Calculated properties

r2SCAN+SOC gives HfZrTaNbSn2 (space group Ama2) a density of states within about 0.4 eV of the Fermi level of 0.528 states/eV per atom and an energy relative to the C2 order of -0.572 meV/atom.
optB88-vdW predicts that Sn₃S₃Se₂Te (space group P3m1) has a density of states within about 0.2 eV of the Fermi level of 0.168 states/eV per atom.
GW (G₀W₀@HSE06) predicts that Ga₂Al₂As₃Sb (space group R3m) (lattice fixed to that of Ga₂Al₂P₃Sb) has a calculated band gap of 1.4 eV.
SCAN+rVV10 gives In₂PAs (space group P-6m2) a density of states within about 0.4 eV of the Fermi level of 0.352 states/eV per atom.
HSE predicts that Cu₂MnSbS₄ (space group Fmm2) (++− spin pattern) has a net magnetic moment of 0.1 μB/atom.
GFN1-xTB (tight binding) predicts that Si (space group Ia-3) (+3% uniaxial strain along [110]) has a volume of 20 Å³/atom. In experiments on unstrained Si (Ia-3), the volume is 18.26 Å³/atom (diffraction).
r²SCAN predicts that CoNi7Si2Ge2 (space group Pm) (-1% biaxial strain in the (010) plane) has a longest distance from Ge to its first shell of neighbours of 2.726 Å and a strain normal to the (010) plane of 0.965 %.
BLYP gives HgInGa₄Se₈ (space group P-42m) (remark: doubtful: it relaxed to a cell whose proportions differ from the given one's by over 8%) a volume of 30 Å³/atom.
MS1 gives Sr₂Ge₃Se₈ (space group C2/m) (under 1 GPa) a calculated smallest direct gap of 0.200 eV.
TM predicts that MnRhCoAl (space group P-43m) has a net magnetic moment of 1.1 μB/atom.
PET-OMat-S (machine-learned potential) gives Ag₂HgGeS₂Te₂ (space group Aem2) a formation energy of -0.1 eV/atom.
r²SCAN gives Sr₂Zn₃Al₅ (space group P-4m2) ((110) in-plane biaxial strain of -3%) an energy relative to the unstrained cell of 14.68 meV/atom and a mean in-plane stress, positive in tension of -3.856 GPa.
HSE gives beta-CsSnBr₃ a calculated band gap of 1.3 eV.
SCAN predicts that PtPd₃P (space group C2/m) ((001) in-plane biaxial strain of +2%) has a density of states within about 0.2 eV of the Fermi level of 0.431 states/eV per atom.
GAM predicts that SrPbCu4O6 (space group C2/m) (-4.5% uniaxial strain along [100]) has a volume of 14 Å³/atom.
GGA-PBEsol gives PdCuSn₄ (space group P4/mmm) a lowest optical phonon at the zone centre (negative if imaginary) of 67.76 cm⁻¹.
MACE-MPA-0 (machine-learned potential) predicts that Au8Li (space group I4/mmm) (on the lattice of Pt8Li) has a shear modulus (Hill average) of 52.21 GPa, a Young's modulus (Hill average) of 147.4 GPa, an elastic constant C11 of 374.7 GPa, an elastic constant C12 of 208.9 GPa, an elastic constant C13 of 260.2 GPa and an elastic constant C33 of 309.2 GPa.
AM05 predicts that LiIrPb₂O₆ (space group R3) has a calculated band gap of 0.0 eV.
HSE predicts that MgCdHg₄S₆ (space group Cm) (+1.6% uniaxial deformation along [100], cell otherwise fixed) has a mean distance to the nearest neighbour of 2.529 Å, a shortest distance from S to its first shell of neighbours of 2.468 Å and a longest distance from S to its first shell of neighbours of 2.589 Å.
r²SCAN predicts that Hf2CrMn (space group Fm-3m) (-1% uniaxial strain along [111]) has a net magnetic moment of 0.7 μB/atom.
PET-MAD-S 1.6 (machine-learned potential) gives Ga7AlAs2Sb6 (space group Pm) a formation energy of -0.3 eV/atom.
r²SCAN predicts that Au₂InSeS₂ (space group Cc) has a formation energy of -0.3 eV/atom.
r2SCAN-L predicts that Hf2PdSb3 (space group P-4m2) has a density of states within about 0.2 eV of the Fermi level of 0.488 states/eV per atom.
PBEsol+DMFT gives HfZnMn (space group I4mm) a largest lasting moment of a d shell in the paramagnet of 1.605 μB, a largest instantaneous moment of a d shell of 2.450 μB and a mass enhancement of the quasiparticles of 2.695.